First-principles data

Q: What does TASK give for Al2NP (space group Cm)?
A: The average electron effective mass is 0.38 m₀.

Task: estimate the DFT (PBEsol) result for the Ag6MgPd2(001) surface (space group C2/m, monoclinic) (12.0 Å thick).
Answer: surface energy 1.28 J/m²

Q: What does HSE06 hybrid DFT give for Au2Cu3Zn3 (space group Pmmm, orthorhombic)?
A: The near-Fermi-level density of states (DOS, window half-width ≈ 0.4 eV) is 0.225 states/eV per atom.

Q: What does HSE06 hybrid DFT give for the B3FeMn(001) surface (space group Cmcm, orthorhombic) (8.8 Å thick)?
A: The calculated band gap is 0.00 eV.

Task: estimate the DFT (PBEsol) result for AgCu7 (space group P2/m, monoclinic).
Answer: a-axis lattice constant 2.609 Å, lattice constant b 10.54 Å, cell length c 3.503 Å, crystallographic density Dx 9.532 g/cc, mean nearest-neighbour distance 2.516 Å and average distance d_avg from Ag to the 12 nearest atoms 2.665 Å

Q: What does MS-B86bl give for a neutral Cs vacancy (7-fold site) in Cs2LiPO4 (space group Cmc21) (32-atom cell, from the pure elements) (remark: doubtful: it includes the strain energy of another functional's geometry)?
A: The ΔEf is 3.60 eV.

Q: What does optPBE-vdW give for the (110) surface of Sc2PtSn (space group P4/mmm) (9.3 Å film)?
A: The workfunction is 3.91 eV.

Q: What does r2SCAN+rVV10 give for V_{F}^0 (1-fold site) in Ag2BaF8Ti (space group P2/m, monoclinic) (calculated in a cell of 36 atoms)?
A: The total magnetic moment per cell is 1 μ_B and the largest single-site spin moment (m_max) is 0.432 μ_B.

Q: What does r2SCAN meta-GGA give for Ga_{P}^0 (next to 4 Al) in Al4GaIn2P7 (space group Imm2, orthorhombic) (calculated in a cell of 28 atoms)?
A: The average outward relaxation of the first-neighbor shell around the defect is 0.104 Å and the maximum host-atom displacement is 0.115 Å.

Task: estimate the DFT (PBEsol) result for RuCu3Al4 (space group P4/mmm).
Answer: near-Fermi-level density of states (DOS, window half-width ≈ 0.4 eV) 0.343 states/eV per atom

Task: estimate the SevenNet-l3i5 (machine-learned potential) result for AuNiPdZn (space group Pmmm, orthorhombic).
Answer: Hill-averaged shear modulus GH 42.22 GPa, Hill-averaged Young's modulus 115.7 GPa, Poisson's ratio (Hill) 0.370, longitudinal wave velocity of the polycrystalline aggregate 4.107 km/s, transverse sound velocity vt of the polycrystalline aggregate 1.867 km/s and θD from elastic constants 256.1 K

Q: What does AM05 give for V_{Al}^0 in AlBiO6Ru2 (space group R3, rhombohedral) (40-atom cell, chemical potentials of the pure elements) (remark: doubtful: it includes the strain energy of another functional's geometry)?
A: The ΔEf is 4.74 eV.

Q: What does r2SCAN meta-GGA give for Ru_{Al} in 3R-silver aluminum oxide (substituted fraction x = 1/7)?
A: The substitutional energy is 6.30 eV.

Task: estimate the HSE06 hybrid DFT result for Rb3LuF6 (space group C2/m).
Answer: a-axis lattice constant 11.41 Å, lattice constant b 6.662 Å, cell length c 6.718 Å, crystallographic density Dx 4.277 g/cc, mean nearest-neighbour distance 2.334 Å and cell angle beta (conventional cell) 124.0 deg

Task: estimate the r2SCAN meta-GGA result for V_{Pt}^0 (next to 4 Al and 4 Cu) in Al3Cu3Pt4 (space group P3m1, trigonal) (30-atom cell, chemical potentials of the pure elements).
Answer: ΔEf 2.01 eV

Q: What does PET-OMat-S (machine-learned potential) give for CrIr5 (space group Amm2, orthorhombic)?
A: The Hill-averaged shear modulus GH is 155.3 GPa, the Hill-averaged Young's modulus is 403.0 GPa, the Poisson's ratio (Hill) is 0.297, the longitudinal wave velocity of the polycrystalline aggregate is 5.194 km/s, the transverse sound velocity vt of the polycrystalline aggregate is 2.791 km/s and the θD from elastic constants is 384.4 K.

Q: What does r2SCAN meta-GGA give for Mg_{V} in tetragonal O4V2Zn (substituted fraction x = 1/8)?
A: The near-Fermi-level density of states (DOS, window half-width ≈ 0.4 eV) is 0.395 states/eV per atom, the spin polarization P close to the Fermi level is 1.24 %, the total magnetic moment per cell is 1.547 μ_B and the largest single-site spin moment (m_max) is 1.671 μ_B.

Task: estimate the DFT (PBEsol) result for the La3NiRh2Sn3(10-10) surface (space group P-62m, hexagonal) (19.4 Å thick).
Answer: near-Fermi-level density of states (DOS, window half-width ≈ 0.2 eV) 0.596 states/eV per atom

Q: What does r2SCAN+D3(BJ) give for a sheet of Sr2SeBr2 (space group R-3m) (2 layers)?
A: The cleaving energy is 0.18 J/m².

Q: What does HISS give for the Al2CoRu2(101) surface (space group I4/mmm, tetragonal) (9.0 Å thick)?
A: The calculated band gap is 0.00 eV.

Q: What does DFT (PBEsol) give for Pb_{Pt} (site 2 of 2) in Al9Cu4Pt2 (space group R3, rhombohedral) (substituted fraction x = 1/4)?
A: The substitutional energy is 5.48 eV.

Task: estimate the DFT (PBEsol) result for V_{Sr}^0 in CaNi4Sn2Sr (space group P-6m2, hexagonal) (32-atom cell, chemical potentials of the pure elements).
Answer: ΔEf 3.16 eV

Task: estimate the HSE06 hybrid DFT result for the NiPtZn3(001) surface (space group C2/c, monoclinic) (4.3 Å thick) (remark: doubtful: it includes the strain energy of another functional's geometry).
Answer: surface energy 1.23 J/m²

Q: What does r2SCAN+SOC give for Ti2PdCu2 (space group P4/nmm) (remark: doubtful: it includes the strain energy of another functional's geometry)?
A: The E_form is -0.33 eV/atom.

Q: What does HSE12s give for the (11-20) surface of SrAu2Ga2Sn (space group P-3m1) (4.5 Å film) (remark: doubtful: it includes the strain energy of another functional's geometry)?
A: The surface energy is 0.59 J/m².

Q: What does optPBE-vdW give for Ca_{Mg} in Ba2MgSr (space group P4/mmm, tetragonal) (substituted fraction x = 1/8)?
A: The near-Fermi-level density of states (DOS, window half-width ≈ 0.4 eV) is 1.354 states/eV per atom.

Q: What does r2SCAN meta-GGA give for a (10-10)-oriented film of Co3SnTa2 (about 13 Å thick, orientation given in the ordered crystal's axes, with iron in place of the outermost cobalt)?
A: The net magnetic moment μ is 1.07 μ_B/atom.

Task: estimate the HSE06 hybrid DFT result for vanadium incorporated on the ruthenium sublattice in B2 ruthenium aluminide (space group Pm-3m, cubic) (substituted fraction x = 1/16) (remark: doubtful: it includes the strain energy of another functional's geometry).
Answer: substitutional energy 0.08 eV

Task: estimate the SevenNet-l3i5 (machine-learned potential) result for LaOS (space group Cmce, orthorhombic).
Answer: mean atomic volume 19.7 Å^3/atom
Experimentally, LaOS (Cmce) has a volume of 19.43 Å³/atom (diffraction).

Task: estimate the HISS result for the FeP4Ru(110) surface (space group P2/m, monoclinic) (12.2 Å thick).
Answer: conduction band minimum below the vacuum level 4.85 eV

Task: estimate the vdW-DF3-opt1 result for Sb_{Si} (next to 1 Mo, 5 Si and 4 W) in Mo2Si10TaW2 (space group I4/mmm, tetragonal) (Sb doping level: 10%).
Answer: near-Fermi-level density of states (DOS, window half-width ≈ 0.4 eV) 0.258 states/eV per atom

Task: estimate the r2SCAN meta-GGA result for the Ga3Ni2RhZr3(10-10) surface (space group P-62m, hexagonal) (17.9 Å thick).
Answer: workfunction 3.98 eV